tetragonal BaMgAg₂In in I4̄m2, Sr_Ba, 1-in-5 replacement by r²SCAN => length of lattice vector a 4.549 Å, c 12.69 Å, average bond length at the dopant site (16 nearest neighbors) 3.692 Å, volumetric strain based on volume per atom -1.273 %
Zr6CN2 in P-31m, neutral C interstitial, 27-atom cell, from the pure elements by MACE-MPA-0 (machine-learned potential) => formation energy E_f -1.4 eV
hexagonal YNiIn in P6̄2m, (101̄0) surface plane, 19.1-Å-thick slab by r²SCAN => calculated Eg 0.0 eV
orthorhombic Ba₃Pb₅ in Cmcm by r2SCAN+SOC => electronic DOS in a window of about ±0.4 eV centered on the Fermi energy 0.483 states/eV per atom
MgSc5Ni4 in P4/mmm, (110) surface, 6.7 Å film by r2SCAN+rVV10 (remark: doubtful) => electronic DOS in a window of about ±0.2 eV centered on the Fermi energy 0.680 states/eV per atom
tetragonal LaSc₂Al₂ in P4/mbm, (100) surface plane, 12.8-Å-thick slab by GGA-PBEsol => surface energy γ 1.5 J/m2
tetragonal Mg₂LaZn₂ in I4/mmm, (100) surface plane, 8.6-Å-thick slab by r²SCAN => electronic DOS in a window of about ±0.2 eV centered on the Fermi energy 0.745 states/eV per atom
Co2Ni2Cu in P-3m1 by HSE => electronic DOS in a window of about ±0.2 eV centered on the Fermi energy 0.378 states/eV per atom, spin polarisation near the Fermi level -44.34 %, maximum atom-resolved spin moment 2.071 Bohr magnetons
rhombohedral LaGaO3 in R-3c, neutral Ga vacancy, 30-atom cell by r²SCAN => avg. 1NN radial relaxation around the defect (+ outward, − inward) 0.048 Å, largest host-atom relaxation distance 0.164 Å
trigonal MgAcReO₆ in P312, neutral Reᵢ, calculated in a cell of 27 atoms by r²SCAN => calculated width of the largest electronic gap close to EF 0.616 eV, calculated E_LUMO − E_HOMO 0.374 eV
tetragonal Pd₂Au₂Al in I4/mmm by GGA-PBEsol (remark: without LO-TO splitting) => maximum zone-center phonon frequency (no LO-TO splitting) 326 cm-1
rhombohedral Sc₂AsSe in R3̄m by GGA-PBEsol => bulk modulus 90 GPa
cubic Hg₃Te₂Cl₂ in I2₁3, As_Te, 1-in-8 replacement by rMS-RPBEl => calculated width of the largest electronic gap close to EF 1.069 eV, calculated E_LUMO − E_HOMO 0.428 eV; vs experiment: undoped Hg3Te2Cl2 (I213): band gap = 2.63 eV (295 K, absorption edge)
trigonal Sc₂Pt₃Sn in P3̄m1, (101̄0) surface plane, 4.0-Å-thick slab by vdW-DF3-opt2 => WF 4.0 eV
cubic Ti₆CSb₂ in Fm3̄m by r²SCAN => length of lattice vector a 8.345 Å, crystallographic density Dx 6.204 g/cc, average nearest-neighbour interatomic distance 2.310 Å, smallest interatomic separation 2.127 Å
cubic MgZrPdAg in F4̄3m, (110) surface plane, 18.6-Å-thick slab by EAM (force field) => surface energy γ 1.2 J/m2
Fe5Co in P2/m by r²SCAN => length of lattice vector a 4.020 Å, cell length b 2.846 Å, c 6.369 Å, crystallographic density Dx 8.117 g/cc, average nearest-neighbour interatomic distance 2.453 Å, Co–neighbour distance averaged over the 8 closest atoms 2.453 Å
monoclinic Sn₃Ge₃Si in Cm by HISS => calculated E_LUMO − E_HOMO 0.032 eV
Zr4CuC2N in R-3m, neutral Cu vacancy, 32-atom cell by r2SCAN+D3(BJ)-ATM => electronic DOS in a window of about ±0.4 eV centered on the Fermi energy 0.488 states/eV per atom
trigonal BaVAsO₆ in P312 by GGA-PBEsol => volume 14 A^3/atom
trigonal Cr₂Ti₃NbN₆ in P3m1 by r²SCAN => electronic DOS in a window of about ±0.4 eV centered on the Fermi energy 0.340 states/eV per atom, spin polarisation near the Fermi level -5.60 %, maximum atom-resolved spin moment 2.478 Bohr magnetons
tetragonal Ti₂Ir₂Au in P4/mbm, neutral Au_Ir, supercell size: 30 atoms, reference: pure elements by GGA-PBEsol => formation energy E_f 0.7 eV
RbAuS2 in Cmcm, (100) surface, 5.7 Å film by GGA-PBEsol => surface energy γ 0.2 J/m2
Nb4Ru5Zn in P4/mmm, (110) surface, 8.9 Å film by vdW-DF2 (remark: doubtful) => electronic DOS in a window of about ±0.2 eV centered on the Fermi energy 0.679 states/eV per atom